Calculated properties

r²SCAN+rVV10 predicts that orthorhombic antiperovskite Ba3GeO(010) covered by monoclinic Y2MoO6(100) has an interface separation energy of 1.14 J m-2, a shortest interatomic distance across the interface of 2.30 Å and an interface dipole barrier of 1.91 eV.

r²SCAN with HSE06 band edges gives the a-ZrO2–Zr3Al interface (remark: a learned potential made the glass; doubtful) a hole barrier height of 4.23 eV.

r2SCAN meta-GGA predicts that Ca3Au on amorphous Al2O3 (remark: a learned potential made the glass) has a metal work function after separation from the dielectric of 2.76 eV.

r²SCAN+rVV10 with HSE06 band edges gives a bilayer with WSe2 on top of CdI2 a conduction band offset (top layer relative to the bottom layer) of 0.0388 eV.

r²SCAN+rVV10 gives BiOCl (2L) a separation work of 0.403 J m-2, a shear stiffness of 35.4 GPa/nm and a vdW gap between facing atomic planes of 2.23 Å.

r²SCAN+rVV10 predicts that orthorhombic Ca2Ge(011) covered by D03 LaMg3(110) (remark: this method failed a lab check: work of separation) has an interface separation energy of 1.27 J m-2.

r²SCAN+rVV10 gives hexagonal TaB2(10-11) covered by fcc Ag(111) an interface separation energy of 2.02 J m-2, a shortest interatomic distance across the interface of 2.30 Å and a Φ(film) − Φ(substrate) of -0.00829 eV.

HSE06+SOC predicts that In0.625Ga0.375As/In0.75Ga0.25As0.625P0.375 (substrate: InP(110)) has a conduction band offset (second layer relative to the first layer) of 0.109 eV, a valence band offset (first layer relative to the second layer) of 0.162 eV, a theoretical Eg(first layer) of 0.553 eV and a theoretical Eg(second layer) of 0.824 eV.

r²SCAN+rVV10 with HSE06 band edges gives cubic Cu3NbSe4(110) on top of cubic RbCl(100), coincidence cell 2 a valence band offset (film relative to the substrate) of 2.76 eV and a conduction band offset (film relative to the substrate) of -1.38 eV.

r²SCAN+rVV10 gives hexagonal BeO(0001)A covered by hexagonal Ti2GaC(0001) (remark: this method failed a lab check: work of separation) an interface separation energy of 3.26 J m-2.

r²SCAN+rVV10 predicts that F-43m AlSb(110) on I4/mcm SrS2(001), fit 3 has an interface separation energy of 1.58 J m-2, a shortest interatomic distance across the interface of 2.20 Å and an interface dipole barrier of -1.36 eV.

r²SCAN+rVV10 predicts that cubic ScPt3(100) covered by hexagonal MnAs(10-10) has an interface separation energy of 2.74 J m-2, a shortest interatomic distance across the interface of 2.40 Å and a Φ(film) − Φ(substrate) of -0.361 eV.

r²SCAN+rVV10 predicts that orthorhombic LaGaO3(001) covered by cubic Si(110) has an interface separation energy of 1.95 J m-2, a shortest interatomic distance across the interface of 1.75 Å and an interface dipole barrier of 2.25 eV.

r²SCAN+rVV10 gives rhombohedral KNdTe2(0001) covered by fluorite CaF2(111) an interface separation energy of 0.171 J m-2, a shortest interatomic distance across the interface of 2.68 Å and an interface dipole barrier of 0.0599 eV.

r2SCAN meta-GGA predicts that fluorite-type cobalt disilicide (Fm-3m, #225) has a cell volume per atom of 12.5 Å³/atom. As measured, it has a volume of 12.87 Å³/atom (diffraction).

r²SCAN+rVV10 gives InGa2N3 (Cmc21) a cell volume per atom of 12.5 Å³/atom.

r²SCAN+rVV10 gives tetragonal PbTiO3(100) covered by B2 ErMg(110) (remark: this method failed a lab check: work of separation) an interface separation energy of 2.67 J m-2.

r²SCAN+rVV10 predicts that Al(111) in contact with YOF(0001) has an interlayer distance at the interface of 2.25 Å.

r2SCAN meta-GGA gives HfN4Y3 (Cmmm, #65) a D_calc of 7.60 g/cm^3, a ΔE vs. competing phases of 10 meV atom⁻¹, a crystal binding energy relative to isolated atoms of 6.70 eV atom⁻¹ and a density of states at the Fermi level of 0.14 per eV per atom.

r²SCAN+rVV10 gives vacancy-ordered double perovskite Cs2ZrCl6(111) covered by cubic AcH2(111) (remark: this method failed a lab check: work of separation) an interface separation energy of 0.509 J m-2.

r²SCAN+rVV10 predicts that P42/mnm RuO2(100) on R-3m RbLaSe2(10-14) has a shortest interatomic distance across the interface of 2.25 Å and an interface dipole barrier of 1.38 eV.

r²SCAN+rVV10 predicts that zinc-blende BeTe(110) covered by cubic ScPd3(110) has a shortest interatomic distance across the interface of 2.26 Å and an interface dipole barrier of -0.248 eV.

r²SCAN+rVV10 gives cubic NaCl(100) covered by tetragonal Pd4Se(001) (remark: this method failed a lab check: work of separation) an interface separation energy of 0.648 J m-2.

r²SCAN+rVV10 with HSE06 band edges gives tetragonal CaO2(001) on top of β-ThCl4(101) a valence band offset (film relative to the substrate) of 1.81 eV and a conduction band offset (film relative to the substrate) of 1.84 eV.

r²SCAN+rVV10 predicts that orthorhombic SiSe2(100) covered by layered LiNbO2(0001) has an interface separation energy of 0.273 J m-2, a shortest interatomic distance across the interface of 2.67 Å and an interface dipole barrier of -2.06 eV.

r²SCAN+rVV10 gives F-43m NiMnSb(110) on R-3m CdCN2(01-12) a shortest interatomic distance across the interface of 2.07 Å and an interface dipole barrier of 0.758 eV.

r²SCAN+rVV10 predicts that fcc Au(111) covered by orthorhombic TiSi(210), coincidence cell 3 has an interface separation energy of 2.40 J m-2, a shortest interatomic distance across the interface of 2.37 Å and a Φ(film) − Φ(substrate) of -0.758 eV.

HSE06+SOC gives In0.3125Al0.375Ga0.3125As/In0.875Ga0.125As0.125P0.875 (substrate: InP(001)) a conduction band offset (second layer relative to the first layer) of -0.150 eV, a valence band offset (first layer relative to the second layer) of 0.204 eV, a theoretical Eg(first layer) of 1.18 eV and a theoretical Eg(second layer) of 1.24 eV.

r²SCAN+rVV10 with HSE06 band edges gives cubic BaSe(100) on top of tetragonal CuInS2(110) a valence band offset (film relative to the substrate) of -0.413 eV and a conduction band offset (film relative to the substrate) of 1.07 eV.

r²SCAN with HSE06 band edges predicts that the a-Al2O3–AlRu interface (remark: a learned potential made the glass; doubtful) has a hole barrier height of 4.55 eV.

r²SCAN+rVV10 gives bcc W(110) covered by δ-NbN(100), coincidence cell 4 an interface separation energy of 3.24 J m-2, a shortest interatomic distance across the interface of 2.33 Å and a Φ(film) − Φ(substrate) of -1.71 eV.

r²SCAN+rVV10 predicts that monoclinic Cu2SnS3(010) covered by tetragonal FePt(100) (remark: this method failed a lab check: work of separation) has an interface separation energy of 1.96 J m-2.